crystal	symmetry	system	functional	remark	result	experiment
rhombohedral Mg2RuH6	R-3	-	r²SCAN	-	total magnetic moment per atom 0.00 μB/atom	-
tetragonal Rb2HfBr6	I4/m	-	HSE	-	computed bandgap energy 4.28 eV	-
hexagonal Ca3SbN	P6_3/mmc	-	HSE	-	computed bandgap energy 1.55 eV	-
willemite-II Si3N4	-	-	r²SCAN	-	density ρ 3.48 g/cm^3; formation energy with respect to competing phases 100 meV atom⁻¹; crystal binding energy relative to isolated atoms 5.92 eV per atom	Si3N4 (phase not stated): density 3.18 g/cm³ (ceramic, >99% pure); Si3N4 (α, P31c): cohesive energy 3993.2 kJ/mol
rhombohedral Pb2ScSbO6	R3	-	r²SCAN	-	electronic contribution to the dielectric constant 5.41; lowest optical phonon frequency at Γ 45 1/cm; frequency of the highest optical mode at the Γ point (LO–TO splitting included) 765 1/cm; mean infrared-active phonon frequency 54 1/cm	-
orthorhombic LiCaB	Pnma	-	r²SCAN	-	average volume per atom 21.1 Å^3/atom	-
CsAgBr2	Cmcm	-	r²SCAN	-	computed direct gap Eg^dir 2.93 eV	-
monoclinic Sc2(CN2)3	C2/m	gap: HSE06, wavelength: 589, thickness: 500	r²SCAN with independent particles and HSE06's gap, at 589 nm	-	sub-direct-gap refractive index n(589 nm) 2.13; birefringence at 589 nm (if below the direct band gap) 0.882	-
orthorhombic Rb2NbO2N	Cmce	-	r²SCAN+rVV10	-	total magnetic moment per atom 0.00 μB/atom	-
tetragonal Mg2Pt3ZnSn3	I-4m2	-	r²SCAN+rVV10	-	density ρ 9.68 g/cm^3; formation energy with respect to competing phases 10 meV atom⁻¹; crystal binding energy relative to isolated atoms 4.42 eV per atom; electronic DOS g(EF) 0.41 per eV per atom	-
Rb2LiPO4	F-43m	-	r²SCAN	-	average volume per atom 15.2 Å^3/atom	Rb2LiPO4 (Cmc21): volume 15.45 Å³/atom (296 K, diffraction)
orthorhombic MgS	Cmmm	-	r²SCAN+rVV10	-	computed direct gap Eg^dir 3.20 eV	-
orthorhombic SrPdAl2	Cmcm	-	r²SCAN	-	solar-weighted absorptance of a planar surface 40 %; plasmonic quality factor −ε1/ε2 at 532 nm 0.11; power reflection coefficient at 532 nm 41 %; light transmittance τv of a layer of thickness 10 nm under daylight illumination 46 %; difference in %R between polarizations (λ = 532 nm) 7 points	-
rhombohedral CdZnP2S6	R3	-	r²SCAN+rVV10, averaged at 300 K	-	average effective mass of holes 1.10 mₑ	-
hexagonal NaTaTe2	P6_3/mmc	-	an independent-particle absorption spectrum (r²SCAN+rVV10, shifted to G0W0's gap)	on G0W0's gap	birefringence Δn at 1064 nm 1.983; n(1064 nm) 4.61	-
tetragonal SrZnAsF	P4/nmm	-	r²SCAN+rVV10	-	static dielectric constant κ 15.1	-